AgHfSi2 [P4/nmm] by PET-OMAD-S (machine-learned potential) (remark: without LO-TO splitting) -> highest optical phonon frequency at Γ 316 cm⁻¹
ReSSe, nanosheet by DFT-PBEsol (remark: without LO-TO splitting) -> highest optical phonon frequency at Γ 379 cm⁻¹
Cd2SeTe [P3m1], -0.8% biaxial strain in the (0001) plane by PET-OMat-S (machine-learned potential) (remark: without LO-TO splitting) -> highest optical phonon frequency at Γ 165 cm⁻¹
Co2FeMn [I-4m2] by PET-OMat-S (machine-learned potential) (remark: not the ground state; without LO-TO splitting) -> highest optical phonon frequency at Γ 248 cm⁻¹
Al6Mg4O12S [I-43m] by DFT-PBE (remark: without LO-TO splitting) -> highest optical phonon frequency at Γ 814 cm⁻¹
CdMgNa2 [P6_3/mmc], +4.5% uniaxial strain along [1-100], other dimensions held by MACE-MPA-0 (machine-learned potential) (remark: without LO-TO splitting) -> highest optical phonon frequency at Γ 174 cm⁻¹
CeBC [I4mm] by PET-OMat-S (machine-learned potential) (remark: without LO-TO splitting) -> highest optical phonon frequency at Γ 1343 cm⁻¹
Si3C [P-4m2] by SevenNet-0 (machine-learned potential) (remark: doubtful: it relaxed to a cell whose proportions differ from the given one's by over 8%; without LO-TO splitting) -> highest optical phonon frequency at Γ 613 cm⁻¹
hexagonal-diamond Ge, +3.6% biaxial strain in the (10-10) plane, other dimensions held by DFT-PBEsol (remark: without LO-TO splitting) -> highest optical phonon frequency at Γ 270 cm⁻¹ [lab value: unstrained Ge (4-layer polytype, P63/mmc): highest zone-centre phonon = 299 cm⁻¹ (powder, Raman)]
SiGe [P21/m], +2% biaxial strain in the (001) plane by DFT (LDA) (remark: without LO-TO splitting) -> highest optical phonon frequency at Γ 483 cm⁻¹ [lab value: Si0.5Ge0.5 (diamond-type random alloy, Fd-3m): highest zone-centre phonon = 490 cm⁻¹ (film, 300 K, Raman scattering)]
Sr2ZrPbO6 [Amm2] by MACE-MPA-0+D3(BJ) (machine-learned potential) (remark: without LO-TO splitting) -> highest optical phonon frequency at Γ 708 cm⁻¹
Nb2Hg2O7 pyrochlore by DFT-PBEsol (remark: without LO-TO splitting) -> highest optical phonon frequency at Γ 861 cm⁻¹